First-principles data

compound  symmetry  case  method  calculated Eg [eV]  expt.
rhombohedral CaZnO2  R-3m  -  BLYP+D3  2.5  -
tetragonal SnPbS2(1 1 0) slab  P4/mmm  5.9 Å thick  HSE06 hybrid DFT  2.0  bulk SnPbS2 (Pnma): optical gap = 1.05 eV
CsRbZn2Br6  P-6m2  -  MS2  3.6  -
tetragonal TlGaTe2  I4/mcm  -  r2SCAN meta-GGA  0.9  band gap = 0.84 eV (thermal gap from electrical transport)
monoclinic HfO2  P21/c  (010) surface, 5.2 Å film  optB88-vdW  2.1  bulk HfO2 (P21/c): band gap = 5.9 eV
orthorhombic ordered Sn0.5Si0.5O2  Cmmm  -  DFT (PBEsol)  2.1  -
tetragonal TiNbCN(1 1 0) slab  P4/mmm  6.5 Å thick  DFT (PBE)  0.0  -
trigonal ordered PbS0.5Se0.5(11-20) slab  P3m1  8.4 Å thick  DFT-LDA  0.7  bulk PbS0.5Se0.5 (alloy, Fm-3m): band gap = 0.33 eV (300 K)
trigonal SnSi5(11-20) slab  P3m1  H-capped slab of thickness 6.0 Å  HSE06@PBE  2.1  -
monoclinic Sc2AlN3(0 1 0) slab  C2/c  9.3 Å thick  vdW-DF-cx  0.8  -
beta-Si3N4(0001) slab  -  5.9 Å thick  GLLB-SC  4.6  bulk Si3N4 (amorphous): band gap = 5.0 eV (298 K)
Cu2Sb-type MnAlGe(1 0 0) slab  P4/nmm  7.8 Å thick  vdW-DF2  0.0  bulk MnAlGe (P4/nmm): band gap = 0 eV (metallic, no gap)